Simulation summary

DFT-PBEsol run on CdZnS2 in Cm, monoclinic, [100], [010] shear strain component = +5.4% finished: average electron effective mass = 0.14 m₀
DFT (LDA) run on cubic zinc sulphide finished: cell volume per atom = 18.7 Å^3/atom; vs experiment: volume = 19.78 Å³/atom (diffraction)